{"formula": "AgAu2Sn", "sg": "No. 187", "case": "+1% (0001) biaxial strain", "xc": "DFT-LDA", "strain perpendicular to the (0001) plane [%]": -1.689}
{"formula": "CMoN2Ta2", "sg": "No. 187", "xc": "DFT (r2SCAN)", "DOS near EF (about ±0.2 eV) [states/eV per atom]": 0.306}
{"formula": "Cu2NiO3", "sg": "No. 131", "xc": "PET-MAD-S 1.6 (machine-learned potential)", "K0 [GPa]": 169}
{"formula": "Co2MoO8W", "sg": "No. 3", "case": "uniaxially strained by -3.6% along [100], zero transverse strain", "xc": "DFT (PBE)", "largest atomic spin magnetic moment [Bohr magnetons]": 2.522, "ΔE vs. the undeformed cell [meV/atom]": 10.47, "uniaxial stress (+ tensile, − compressive) [GPa]": -8.181}
{"formula": "Sb2Sn2Te5", "sg": "No. 160", "case": "+1% (0001) biaxial strain", "xc": "rev-vdW-DF2", "V/N [Å^3/atom]": 34}
{"formula": "HfMgO7Si2", "sg": "No. 5", "case": "+2.4% (010) biaxial strain", "xc": "DFT (PBE)", "theoretical bandgap energy [eV]": 4.8}
{"formula": "Li2NiV3O8", "sg": "P31c", "xc": "PBE+U", "ΔEf [eV atom⁻¹]": -2.3}
{"formula": "HfO9Pb3Ti2", "sg": "No. 123", "xc": "DFT (PBE)", "ΔEf [eV atom⁻¹]": -2.4}
{"formula": "AlAsGaSb", "sg": "No. 8", "xc": "DFT (r2SCAN)", "remark": "doubtful: the gap is so narrow that the bands may be inverted", "directional harmonic mean hole mass ⟨1/mh*⟩⁻¹ [m_e]": 0.138}
{"formula": "KLaSi4", "sg": "No. 47", "xc": "DFT (PBE)", "V/N [Å^3/atom]": 26}
{"formula": "GeO8Si2Zr", "sg": "No. 82", "case": "(001) in-plane biaxial strain of +1.5%, no out-of-plane cell relaxation", "xc": "DFT (PBE)", "theoretical direct band gap [eV]": 2.112}
{"formula": "Ge3Si3Sn2", "sg": "No. 8", "xc": "PET-OMAD-S (machine-learned potential)", "ΔEf [eV atom⁻¹]": 0.1}
{"formula": "KNa2PS4", "sg": "No. 121", "xc": "MACE-MPA-0 (machine-learned potential)", "K0 [GPa]": 23}
{"formula": "In4S2SeTe", "sg": "No. 156", "case": "P3m1 site ordering, fraction of unlike pairs = 0%", "xc": "DFT-LDA", "remark": "doubtful: it includes the strain energy of another functional's geometry", "configurational energy relative to the ordered P3m1 structure containing 25% unlike pairs [meV/atom]": -1.424}
{"formula": "BiBr6Cs2Li", "sg": "No. 123", "xc": "DFT (PBEsol)", "ΔEf [eV atom⁻¹]": -1.4}
{"formula": "GaAlNP", "sg": "P3m1", "xc": "LAK", "remark": "doubtful: it includes the strain energy of another functional's geometry", "ΔEf [eV atom⁻¹]": -0.5}
{"formula": "zinc-blende ZnO", "case": "-1% (111) biaxial strain", "xc": "DFT (PBE)", "length of lattice vector a [Å]": 4.594, "volumetric mass density [g/cc]": 5.575, "⟨dNN⟩ [Å]": 1.989, "distance from oxygen to the closest atom in its first coordination shell [Å]": 1.989, "d_max from O to its first coordination shell [Å]": 1.992, "strain perpendicular to the (111) plane [%]": 0.805, "experiment": "unstrained ZnO (zinc-blende, F-43m): a = 4.47 Å; unstrained ZnO (zincite, P63mc): density = 5.6 g/cm³"}
{"formula": "MgSiAs2", "sg": "R-3m", "case": "+2% biaxial strain in the (0001) plane", "xc": "rSCAN", "V/N [Å^3/atom]": 19}
{"formula": "AgMo2Pt", "sg": "No. 25", "xc": "EAM (force field)", "polycrystalline shear modulus in the Voigt-Reuss-Hill approximation [GPa]": 31.93, "Young's modulus (Voigt–Reuss–Hill average) [GPa]": 88.95, "Poisson's ratio νH in the Hill approximation": 0.393, "isotropic aggregate VP [km/s]": 3.836, "vt (polycrystal) [km/s]": 1.610, "θD from the mean sound velocity [K]": 212.2}
{"formula": "pyrochlore lead pyrotantalate", "sg": "No. 227", "case": "under 12 GPa pressure", "xc": "DFT (PBEsol)", "theoretical direct band gap [eV]": 1.610}
{"formula": "Al5AsInN5", "sg": "No. 156", "xc": "DFT (PBEsol)", "theoretical bandgap energy [eV]": 0.0}
{"formula": "CoAgCu2", "sg": "C2/m", "case": "+3% biaxial strain in the (001) plane", "xc": "DFT-LDA", "DOS near EF (about ±0.2 eV) [states/eV per atom]": 1.052, "avg. Fermi velocity vF [10⁵ m/s]": 2.527, "spin polarization near the Fermi level [%]": -68.81, "largest atomic spin magnetic moment [Bohr magnetons]": 1.541}
{"formula": "manganese telluride", "sg": "No. 194", "case": "+3% (11-20) biaxial strain", "xc": "DFT (PBEsol)", "avg. Fermi velocity vF [10⁵ m/s]": 3.340, "largest atomic spin magnetic moment [Bohr magnetons]": 3.709, "ΔE vs. the undeformed cell [meV/atom]": 7.469, "mean in-plane stress (negative in compression) [GPa]": 2.239, "experiment": "MnTe (P63/mmc): ordered moment = 4.62 μB (for Mn, at 2 K, by neutron diffraction, on a single crystal)"}
{"formula": "B2CNb3", "sg": "No. 38", "xc": "DFT (PBEsol)", "ΔEf [eV atom⁻¹]": -0.4}
{"formula": "S2SnZn", "sg": "No. 123", "xc": "DFT-LDA", "ΔEf [eV atom⁻¹]": -0.1}
{"formula": "Zn2As2O7", "sg": "C2/m", "xc": "DFT-LDA", "V/N [Å^3/atom]": 11, "experiment": "Zn2As2O7 (C2/c): volume = 12.13 Å³/atom (240 K, diffraction)"}
{"formula": "Al3AsNSb", "sg": "No. 156", "xc": "DFT (r2SCAN)", "DOS near EF (about ±0.2 eV) [states/eV per atom]": 0.131}
{"formula": "AlCu", "sg": "No. 123", "case": "-2% (110) biaxial strain", "xc": "DFT (PBE)", "wavenumber of the lowest-lying optical phonon at the Brillouin zone centre (negative if imaginary) [cm^-1]": 223.0}
{"formula": "CO4Si", "sg": "No. 187", "xc": "DFT (PBEsol)", "remark": "doubtful", "directional harmonic mean hole mass ⟨1/mh*⟩⁻¹ [m_e]": 1.843}
{"formula": "Al4AsSb3", "sg": "No. 65", "xc": "DFT (r2SCAN)", "V/N [Å^3/atom]": 21}
{"formula": "Y3C2Br", "sg": "P-3m1", "case": "+0.75% biaxial strain in the (0001) plane", "xc": "DFT-LDA", "strain perpendicular to the (0001) plane [%]": -0.450}
{"formula": "CuInNi", "sg": "No. 156", "xc": "SevenNet-0 (machine-learned potential)", "V/N [Å^3/atom]": 14}